Calculated properties

crystal & symmetry & case & theory & remark & result & expt. \\
\hline
α-PbO2-type GeO₂ & - & -3% biaxial strain in the (010) plane & r2SCANh & - & theoretical band gap 4.2 eV & unstrained GeO2 (amorphous): optical gap 5.6 eV (absorption edge, fused glass) \\
Fe1 Hf4 Ir3 & I4/mmm & - & DFT (PBEsol) & - & lattice constant a 4.519 Å; lattice constant c 13.11 Å; density 16.70 g/cm³; mean distance to the nearest neighbour 2.748 Å & - \\
C40 TiSi₂ & P6₂22 & at 1.5 GPa & DFT (PBEsol) & - & volume 14 Å³/atom & TiSi2 (Fddd) at ambient pressure: volume 14.14 Å³/atom (diffraction) \\
Mg3NiAu2 & P4/mmm & - & r2SCAN meta-GGA & - & volume 16 Å³/atom & - \\
As1 Au1 Ca1 & P4/nmm & - & RPA@r2SCAN & - & energy relative to the P-6m2 structure 101.5 meV/atom & - \\
Mn1 Pt1 Y1 & Pmma & - & DFT (PBEsol) & not the ground state & density 9.954 g/cm³; mean distance to the nearest neighbour 2.519 Å; lattice constant a 4.038 Å; lattice constant b 3.830 Å; lattice constant c 7.312 Å; mean distance from the Pt site to its 3 nearest neighbours 2.530 Å & - \\
LiAgPb2S3 & Cm & on the lattice of NaLiPb2S3 & WC & - & hole mass (harmonic mean over directions) 0.976 m_e & - \\
H1 P1 Rb1 & P1 & on the lattice of CsPH & HSE06 hybrid DFT & - & mean distance to the nearest neighbour 1.977 Å; mean distance from the Rb site to its first shell of neighbours 3.524 Å & - \\
Ge3 S1 Te2 & Cm & - & r2SCAN+rVV10 & - & volume 25 Å³/atom & - \\
Se1 Te1 W1 & - & ultrathin sheet & DFT-LDA & - & electron affinity 4.7 eV & - \\
Au2 In1 Mn1 & Pmmm & - & MACE-MPA-0 (machine-learned potential) & - & shear modulus (Hill average) 18.26 GPa; Young's modulus (Hill average) 51.42 GPa; highest zone-centre vibration of the computed cell 149.2 cm⁻¹; Poisson's ratio (Hill average) 0.408; longitudinal speed of sound in a polycrystal 3.052 km/s; transverse speed of sound in a polycrystal 1.201 km/s & - \\
C10H6Cl2AgI4N2 & P-1 & - & r2SCAN+D3(BJ) & - & density of states within about 0.4 eV of the Fermi level 0.114 states/eV per atom & - \\